Simulation summary

| Crystal | Symmetry | Case | Method | Remark | Result | lab value |
|---|---|---|---|---|---|---|
| TaW2Mo3 | Cmm2 | (010) surface, 9.0 Å film | MACE-MPA-0 (machine-learned potential) | - | surface energy 2.91 J/m² | - |
| ordered Ba0.5Sr0.5MnO3 | P-6m2, no. 187 | - | PBE+U | not the ground state | net moment 0.60 μB per atom | - |
| CdMnSeTe (11-20) surface | R3m, no. 160 | film 8.7 angstroms in thickness | DFT (PBE) | not the ground state; doubtful: it includes the strain energy of another functional's geometry | surface energy 0.22 J/m² | - |
| potassium trifluorozincate fluoroperovskite | - | Cu incorporated on the Zn sublattice (CuZn), sublattice concentration 1/8 | r2SCAN meta-GGA | - | net spin moment of the cell 1 μB; largest spin moment on one atom 0.754 μB | - |
| NaCl-type scandium bismuthide (001) surface | - | film 14.9 angstroms in thickness | DFT (PBE) | - | density of states within about 0.2 eV of the Fermi level 0.176 states/eV per atom | - |
| ordered Hf0.5Ti1.5N | Amm2, no. 38 | - | PET-OMAD-S (machine-learned potential) | - | volume 12.8 Å³ per atom | - |
| TiGeO4 | Cmmm, no. 65 | neutral missing O atom (VO) (next to 1 Ge and 2 Ti), 24-atom supercell, elemental reference states | DFT (PBEsol) | - | defect formation energy 4.43 eV | - |
| Au3Ag3Sn2 | Amm2, no. 38 | - | DFT (PBE) | doubtful | density of states within about 0.4 eV of the Fermi level 0.309 states/eV per atom | - |
| galena (lead sulphide) | - | - | DFT (PBE) | - | volume 27.1 Å³ per atom | volume = 25.91 Å³/atom (150 K, diffraction) |
| Au2O3 (digold trioxide) | Fdd2, no. 43 | - | HSE06@PBE | - | computed smallest direct gap 2.780 eV | - |
| AuCd | - | slab cut parallel to the (11-20) plane, roughly 8 Å in thickness, outermost Cd sites occupied by In | DFT (PBEsol) | - | computed band gap 0.00 eV | - |
| La2PN | P4/mmm, no. 123 | - | DFT (PBE) | - | density 5.695 g/cm³; mean distance to the nearest neighbour 2.862 Å; mean distance from N to its 6 nearest neighbours 2.866 Å; mean distance from P to its 6 nearest neighbours 2.866 Å | - |
| rutile vanadium dioxide (100) surface | P42/mnm, no. 136 | film 4.6 angstroms in thickness | DFT (PBE) | - | work function 5.48 eV | VO2 (P21/c): work function = 4.81 eV |
| LaO (lanthanum monoxide) | Fm-3m, no. 225 | (110) face, film 5.4 angstroms in thickness | DFT (PBEsol) | - | computed band gap 0.00 eV | bulk LaO (NaCl type, Fm-3m): band gap = 0 eV (metallic, no gap) |
| Ti2HfCN2 | Imm2 | (010) surface, 6.5 Å film | DFT (PBEsol) | - | surface energy 1.66 J/m² | - |
| ordered Hg0.5Zn0.5Se0.5Te0.5 (11-20) surface | P3m1, no. 156 | film 6.4 angstroms in thickness | r2SCAN meta-GGA | - | surface energy 0.12 J/m² | - |